{"formula": "LaLuO3 (lanthanum lutetium oxide)", "sg": "Pnma", "xc": "HSEsol", "calculated bandgap [eV]": 6.4, "lab value": "optical gap 5.6 eV (at an unstated temperature, on a single crystal)"}